DFT results

ZrTa$_2$C [C2/m] by PET-MAD-S 1.6 (machine-learned potential) -> volume 16 Å³ per atom
ScInGa$_2$N$_4$ [P3m1], P = 1.5 GPa by BEEF-vdW -> volume 14 Å³ per atom
L12 NbRu$_3$ [Pm$\bar{3}$m], uniaxial strain ε = +2% along [001] by DFT-PBEsol -> volume 14 Å³ per atom
Zn$_3$InAlSe$_5$S [R3] by optB88-vdW -> volume 25 Å³ per atom
Ga4AlBN6 [R3], at 6 GPa by DFT-PBEsol -> volume 10 Å³ per atom
GaAl$_3$N$_4$ [R$\bar{3}$m], uniaxial strain ε = -1.5% along [1$\bar{1}$00] by DFT-r2SCAN -> volume 8 Å³ per atom
In$_3$Ga$_2$AlP$_6$ [P$\bar{4}$m2] by DFT-PBEsol -> volume 23 Å³ per atom
Ga2NP [R3m] by DFT-r2SCAN -> volume 16 Å³ per atom
Si$_4$GeSn$_3$ [P2], uniaxial strain ε = +1.2% along [001] by GFN1-xTB (tight binding) -> volume 25 Å³ per atom
B$_4$PAsSb$_2$ [I$\bar{4}$2m], (001)-plane biaxial strain: +3% by TM -> volume 16 Å³ per atom
InPS$_3$ [Immm] by DFT-r2SCAN -> volume 25 Å³ per atom
B$_2$AsSb [R3m], (0001)-plane biaxial strain: +0.8% by TM -> volume 16 Å³ per atom
Y$_2$CoAl$_3$ [Cm] by DFT-HSE06 -> volume 20 Å³ per atom
coesite (SiO2) [C2/c], +1.2% biaxial strain in the (100) plane by non-SCC DFTB (tight binding) -> volume 11 Å³ per atom [experimental value: unstrained SiO2 (C2/c): volume = 11.38 Å³/atom (diffraction)]
CaSn$_2$Te$_3$ [Immm] by DFT-PBEsol -> volume 31 Å³ per atom
SrVO$_2$ [C2/m] by PET-OMat-S (machine-learned potential) (remark: doubtful) -> volume 14 Å³ per atom
ScTiCu$_4$GeAl [P4/mmm] by AM05 -> volume 14 Å³ per atom
Al$_6$NP$_4$As [P3m1] by LC-ωPBE -> volume 19 Å³ per atom
NaSr$_2$LiCl$_6$ [R3] by PET-OMAD-S (machine-learned potential) -> volume 26 Å³ per atom
AlGaSe4 [P1] by PET-OMat-S+D3(BJ) (machine-learned potential) -> volume 25 Å³ per atom
Ta$_4$Mn [I4/m] by r2SCAN+rVV10 -> volume 16 Å³ per atom
YbMn2Sb2 [P-3m1] by DFT-HSE06 (remark: not the ground state) -> volume 28 Å³ per atom [experimental value: volume = 26.35 Å³/atom (diffraction)]
OsRuFe$_2$P$_8$ [C2/m] by DFT-PBEsol -> volume 13 Å³ per atom
LaAgO [P4/nmm] by DFT (LDA) -> volume 20 Å³ per atom
ZnBiI [Cmcm], uniaxial strain ε = -1.6% along [001] by MACE-MPA-0+D3(BJ) (machine-learned potential) -> volume 34 Å³ per atom
Be$_2$Hg$_4$TeSe$_5$ [Cm], (001)-plane biaxial strain: -1.5% by DFT-PBEsol -> volume 24 Å³ per atom
full-Heusler MnFe$_2$Si, (110)-plane biaxial strain: -0.8% by DFT-r2SCAN -> volume 11 Å³ per atom [experimental value: unstrained MnFe2Si (Fm-3m): volume = 10.92 Å³/atom (diffraction)]
AlGa7N8 [P3m1] by PET-OMat-S (machine-learned potential) -> volume 12 Å³ per atom
InB$_4$P$_5$ [R3m] by HSEsol -> volume 14 Å³ per atom
ZrTiAu$_8$ [P4/m] by DFT-HSE06 -> volume 17 Å³ per atom
Sc$_5$C$_3$N [P6$_3$mc] by DFT-PBEsol -> volume 15 Å³ per atom
Ba4GeP [P4/mmm] by PET-MAD-S 1.6 (machine-learned potential) -> volume 40 Å³ per atom